Simulation summary

According to r2SCAN, tetragonal SiS2 in I-42d (+0.8% biaxial strain in the (110) plane) has a cell volume per atom of 22.5 Å³ per atom. As measured, unstrained SiS2 (I-42d) has a volume of 21.34 Å³/atom (diffraction).